Calculated properties

With HSE06, we obtain for vacancy-ordered double perovskite Rb$_{2}$TiCl$_{6}$ a theoretical smallest direct gap of 3.547 eV.
With HSE06@PBE, we obtain for ordered In$_{0.25}$Ga$_{0.75}$Se$_{0.5}$S$_{0.5}$ (P3m1) (at a pressure of 3 GPa) a theoretical smallest direct gap of 1.825 eV.
With PBE0@PBE, we obtain for baddeleyite-type HfO$_{2}$ a theoretical smallest direct gap of 6.672 eV. In the lab, it shows a smallest direct gap of 5.61 eV (monoclinic, powder, 300 K, diffuse reflectance).
Calculations on Ca$_{2}$Mg$_{4}$SbBi$_{3}$ (P3m1) with r²SCAN yield a theoretical smallest direct gap of 1.379 eV.